Q: What does OFR2 give for WSi (space group P4/nmm) (+1% [100] uniaxial strain)?
A: The density of states within about 0.2 eV of the Fermi level is 0.255 states/eV per atom, the mean Fermi velocity is 4.637 10⁵ m/s, the energy relative to the unstrained cell is 1.155 meV/atom and the uniaxial stress, positive in tension is 2.700 GPa.

Task: estimate the GGA-PBEsol result for β-Nb2C.
Answer: resistivity at 300 K 34.4 μΩ cm
In experiments on Nb2C (hcp, P63/mmc), the resistivity is 65 μΩ cm (298 K).

Task: estimate the r²SCAN result for Li5NBr2 (space group Immm) (+3.38% shear strain between [010] and [100]).
Answer: calculated band gap 2.72 eV

Task: estimate the SOGGA result for Cs2CdCl2Br2 (space group I4/mmm) (remark: without LO-TO splitting).
Answer: top optical phonon 218 cm⁻¹

Task: estimate the PET-OMat-S (machine-learned potential) result for CrZrCN (space group R3m) (remark: not the ground state).
Answer: volume 10.8 Å³ per atom

Q: What does HISS+SOC give for ScMo5 (space group P4/mmm)?
A: The density of states within about 0.2 eV of the Fermi level is 0.616 states/eV per atom.

Task: estimate the LDA result for hR24-WB3 (space group R-3m).
Answer: density of states within about 0.2 eV of the Fermi level 0.095 states/eV per atom

Task: estimate the r²SCAN result for SrYAl4 (space group F-43m) (-1% (110) biaxial strain).
Answer: calculated band gap 0.00 eV

Q: What does HSE06 give for WAlO4 (space group C2/m) (shear strain of +4.5% between the [100] and [010] directions)?
A: The lowest optical phonon at the zone centre (negative if imaginary) is 159.4 cm⁻¹.

Task: estimate the optPBE-vdW result for CsNaOsO4 (space group I-4) (same cell size and shape as RbNaOsO4).
Answer: lowest optical phonon at the zone centre (negative if imaginary) 74.52 cm⁻¹

Q: What does GGA-PBEsol give for Ba2SrZn2 (space group P-3m1)?
A: The density of states within about 0.2 eV of the Fermi level is 1.166 states/eV per atom, the shear modulus (Hill average) is 9.55 GPa, the Young's modulus (Hill average) is 24.24 GPa, the elastic constant C11 is 30.51 GPa, the elastic constant C12 is 12.29 GPa and the elastic constant C13 is 11.80 GPa.

Task: estimate the revTPSS result for A15 V3Ge (shear strain of +3.6% between the [001] and [110] directions).
Answer: calculated band gap 0.00 eV
Experiment gives unstrained V3Ge (Pm-3n) a band gap of 0 eV (a metal, no gap).